First-principles data

WC gives alpha-Sn a volume of 34.7 Å³/atom. Experiment gives Sn (Fd-3m) a volume of 34.19 Å³/atom (diffraction).

PET-OMat-S (machine-learned potential) predicts that In4GaSb5 [No. 160] has an incompressibility of 39 GPa.

DFT (LDA) gives WSi [No. 65] a ΔH_f of 0.13 eV atom⁻¹.

RPBE predicts that In2AsSb [No. 115] has a near-Fermi-level density of states (DOS, window half-width ≈ 0.2 eV) of 0.421 states/eV per atom.